Computed values

Crystal; Space group; experiment; Theory; Mean atomic volume [Å^3/atom]
Na2Ti2As2H; I4/mmm; -; r2SCAN+rVV10; 17
defect chalcopyrite CdAl2Se4; I-4; volume = 25.20 Å³/atom (diffraction); r²SCAN; 26
Zn₃WN₄; No. 215; -; r²SCAN; 12
CsTaOF₄; No. 12; -; r²SCAN; 18
BaAgCuTe₂; No. 14; -; r2SCAN+rVV10; 27
La₂RhBi₄; No. 115; -; r2SCAN+rVV10; 30
MgF₂; No. 141; MgF2 (P42/mnm): volume = 10.73 Å³/atom (diffraction); r2SCAN+rVV10; 12
AgAuBr₄; No. 140; -; r2SCAN+rVV10; 27
2H-LiNbSe₂; -; -; HSE; 18
CaZn₂O₃; No. 31; -; HSE; 13
K₂MgMo₂O₈·2H₂O; No. 2; -; r2SCAN+rVV10; 13
PtCu; No. 194; -; r²SCAN; 14